Computed values

Ti3Pt in Pm-3n by PET-OMAD-S (machine-learned potential) => Voigt–Reuss–Hill shear modulus 74.34 GPa, modulus of elasticity (Hill average) 191.6 GPa, C11 247.3 GPa, C12 103.1 GPa, C44 75.87 GPa, Poisson's ratio (Voigt–Reuss–Hill average) 0.289
ordered Si0.5Ge0.5 in Pmma, (001) plane strained biaxially by -1% by DFT-PBEsol => Voigt–Reuss–Hill shear modulus 56.83 GPa, modulus of elasticity (Hill average) 139.6 GPa, E(ε) − E(0) 2.061 meV per atom, mean in-plane stress (negative in compression) -1.555 GPa, Poisson's ratio (Voigt–Reuss–Hill average) 0.229
α-AlH3 by DFT (LDA) => Voigt–Reuss–Hill shear modulus 49.99 GPa, modulus of elasticity (Hill average) 107.5 GPa, C11 95.09 GPa, C12 -6.22 GPa, C13 21.87 GPa
LiIrGa2 in Fm-3m, at 12 GPa by PET-OMAD-S (machine-learned potential) => Voigt–Reuss–Hill shear modulus 39.35 GPa, modulus of elasticity (Hill average) 110.2 GPa, C11 194.5 GPa, C12 180.4 GPa, C44 99.86 GPa, Poisson's ratio (Voigt–Reuss–Hill average) 0.401
w-BN, +3% shear deformation between [1-100] and [0001] by DFT-PBEsol => Voigt–Reuss–Hill shear modulus 390.0 GPa, modulus of elasticity (Hill average) 875.1 GPa, E(ε) − E(0) 5.519 meV per atom, τ 10.01 GPa, Poisson's ratio (Voigt–Reuss–Hill average) 0.122; vs measured: BN (cubic, F-43m): Poisson's ratio = 0.121 (298 K, isotropic aggregate average from single-crystal elastic constants); unstrained BN (cubic, F-43m): shear modulus = 409 GPa; unstrained BN (hexagonal, P63/mmc): Young's modulus = 84 GPa (ceramic)
intermetallic MgPdBi in F-43m by PET-OMAD-S (machine-learned potential) => Voigt–Reuss–Hill shear modulus 24.53 GPa, modulus of elasticity (Hill average) 66.37 GPa, C11 105.5 GPa, C12 59.96 GPa, C44 25.79 GPa, Poisson's ratio (Voigt–Reuss–Hill average) 0.353
GaB2P3 in P3m1 by DFT-PBE => Voigt–Reuss–Hill shear modulus 83.53 GPa, modulus of elasticity (Hill average) 201.9 GPa, C11 215.2 GPa, C12 47.85 GPa, C13 55.86 GPa, C33 304.0 GPa
HfTiN2 in P4/mmm by PET-OMAD-S (machine-learned potential) => Voigt–Reuss–Hill shear modulus 158.7 GPa, modulus of elasticity (Hill average) 399.2 GPa, largest normal-mode wavenumber at the simulation cell's Brillouin-zone center 582.8 cm-1, energy of mixing ΔE_mix (reference states: TiN and HfN, both in space group Fm-3m) 27.38 meV per atom, Poisson's ratio (Voigt–Reuss–Hill average) 0.258, longitudinal sound velocity vl (polycrystalline) 6.937 km s⁻¹
RhCuAl2 in P4/mmm by PET-OMat-S (machine-learned potential) => Voigt–Reuss–Hill shear modulus 54.13 GPa, modulus of elasticity (Hill average) 144.6 GPa, C11 177.8 GPa, C12 128.0 GPa, C13 133.2 GPa, C33 176.4 GPa
ScGaN2 in R-3m by DFT-PBEsol => Voigt–Reuss–Hill shear modulus 105.9 GPa, modulus of elasticity (Hill average) 273.7 GPa, C11 429.7 GPa, C12 137.3 GPa, C13 103.2 GPa
B2 RhAl in Pm-3m, at 1.5 GPa by PET-OMAD-S (machine-learned potential) => Voigt–Reuss–Hill shear modulus 101.9 GPa, modulus of elasticity (Hill average) 260.8 GPa, C11 309.0 GPa, C12 141.1 GPa, C44 116.0 GPa, Poisson's ratio (Voigt–Reuss–Hill average) 0.279
Mo3Ni in Pm-3m by MACE-MPA-0 (machine-learned potential) => Voigt–Reuss–Hill shear modulus 59.53 GPa, modulus of elasticity (Hill average) 165.7 GPa, C11 302.3 GPa, C12 230.6 GPa, C44 83.57 GPa, Poisson's ratio (Voigt–Reuss–Hill average) 0.392
zinc-blende GaSb in F-43m, 1 GPa by PET-OMAD-S (machine-learned potential) => Voigt–Reuss–Hill shear modulus 26.15 GPa, modulus of elasticity (Hill average) 67.32 GPa, C11 75.22 GPa, C12 41.48 GPa, C44 35.08 GPa, Poisson's ratio (Voigt–Reuss–Hill average) 0.287; vs measured: GaSb (F-43m) at ambient pressure: shear modulus = 34.2 GPa (isotropic average of measured elastic constants), C11 = 88.5 GPa (single crystal, 298 K, adiabatic); GaSb (cubic, F-43m) at ambient pressure: C44 = 43.22 GPa; GaSb (sphalerite, F-43m) at ambient pressure: Poisson's ratio = 0.3; GaSb (zincblende, F-43m) at ambient pressure: Young's modulus = 88 GPa (isotropic polycrystal average), C12 = 40.37 GPa (single crystal, 298 K)
titanium vanadium boride (TiV2B6) in R-3m by PET-OMAD-S (machine-learned potential) => Voigt–Reuss–Hill shear modulus 231.4 GPa, modulus of elasticity (Hill average) 531.3 GPa, largest normal-mode wavenumber at the simulation cell's Brillouin-zone center 953.4 cm-1, energy of mixing ΔE_mix (reference states: TiB2 and VB2, both in space group P6/mmm) 2.937 meV per atom, Poisson's ratio (Voigt–Reuss–Hill average) 0.148, longitudinal sound velocity vl (polycrystalline) 10.56 km s⁻¹
hexagonal TaB2 by PET-OMAD-S (machine-learned potential) => Voigt–Reuss–Hill shear modulus 182.0 GPa, modulus of elasticity (Hill average) 445.2 GPa, C11 521.4 GPa, C12 123.1 GPa, C13 190.2 GPa, C33 373.0 GPa; vs measured: shear modulus = 228 GPa (powder), Young's modulus = 550 GPa
half-Heusler TiNiGe in F-43m by PET-OMat-S (machine-learned potential) => Voigt–Reuss–Hill shear modulus 78.35 GPa, modulus of elasticity (Hill average) 199.2 GPa, C11 238.5 GPa, C12 98.51 GPa, C44 84.47 GPa, Poisson's ratio (Voigt–Reuss–Hill average) 0.271
B1 AgCl, initial space group P21/m by DFT-PBEsol => Voigt–Reuss–Hill shear modulus 7.80 GPa, modulus of elasticity (Hill average) 22.39 GPa, C11 78.63 GPa, C12 46.49 GPa, C44 4.59 GPa, energy relative to the rock-salt phase 0.03 meV per atom; vs measured: shear modulus = 8.1 GPa (rock salt, 300 K, Hill average of single-crystal constants, ultrasonic pulse), Young's modulus = 20 GPa, C11 = 60 GPa (single crystal, 298 K), C12 = 36.11 GPa (NaCl type, single crystal, 300 K, adiabatic), C44 = 6.24 GPa (single crystal)
yttrium scandium antimonide (YSc3Sb4) in Pm-3m by DFT-PBEsol => Voigt–Reuss–Hill shear modulus 37.38 GPa, modulus of elasticity (Hill average) 94.98 GPa, largest normal-mode wavenumber at the simulation cell's Brillouin-zone center 212.4 cm-1, energy of mixing ΔE_mix (reference states: YSb and ScSb, both in space group Fm-3m) 27.80 meV per atom, Poisson's ratio (Voigt–Reuss–Hill average) 0.270, longitudinal sound velocity vl (polycrystalline) 4.544 km s⁻¹
tin hafnium oxide (SnHfO4) in Cmmm by DFT-PBEsol => Voigt–Reuss–Hill shear modulus 96.12 GPa, modulus of elasticity (Hill average) 249.7 GPa, Poisson's ratio (Voigt–Reuss–Hill average) 0.299, longitudinal sound velocity vl (polycrystalline) 6.437 km s⁻¹, polycrystalline transverse sound velocity 3.448 km s⁻¹
rock-salt LaAs by DFT-PBEsol => Voigt–Reuss–Hill shear modulus 41.90 GPa, modulus of elasticity (Hill average) 105.1 GPa, C11 168.5 GPa, C12 22.66 GPa, C44 28.41 GPa, largest normal-mode wavenumber at the simulation cell's Brillouin-zone center 153.5 cm-1
LiBr in F-43m by DFT-PBEsol => Voigt–Reuss–Hill shear modulus 6.16 GPa, modulus of elasticity (Hill average) 16.84 GPa, C11 25.50 GPa, C12 18.81 GPa, C44 9.26 GPa; vs measured: LiBr (NaCl structure, Fm-3m): Young's modulus = 37.67 GPa (polycrystal, 298 K, Voigt-Reuss-Hill average of single-crystal constants, from single-crystal elastic constants); LiBr (rock salt, Fm-3m): shear modulus = 15.06 GPa (295 K, Hill average of single-crystal elastic constants, ultrasonic pulse)
TiW2 in I4/mmm by PET-OMat-S (machine-learned potential) => Voigt–Reuss–Hill shear modulus 57.96 GPa, modulus of elasticity (Hill average) 158.9 GPa, C11 309.9 GPa, C12 157.2 GPa, C13 159.1 GPa, C33 281.6 GPa
zircon-type ZrSiO4 by DFT-PBEsol => Voigt–Reuss–Hill shear modulus 101.6 GPa, modulus of elasticity (Hill average) 264.3 GPa, C11 406.1 GPa, C12 68.03 GPa, C13 149.6 GPa, C33 465.4 GPa; vs measured: shear modulus = 108.92 GPa (zircon, single crystal, 298 K, Hill average from single-crystal elastic constants, ultrasonic pulse), Young's modulus = 207 GPa (zircon, ceramic, 5-15% porosity), C11 = 423.7 GPa (ultrasonic pulse superposition and phase comparison), C12 = 75.3 GPa (zircon, 293 K, resonant ultrasound spectroscopy), C13 = 154.2 GPa (zircon, single crystal, 298 K), C33 = 490.8 GPa (single crystal, 295 K, adiabatic)
rock-salt MgS in Fm-3m by DFT-PBEsol => Voigt–Reuss–Hill shear modulus 55.23 GPa, modulus of elasticity (Hill average) 134.4 GPa, C11 154.5 GPa, C12 41.57 GPa, C44 54.41 GPa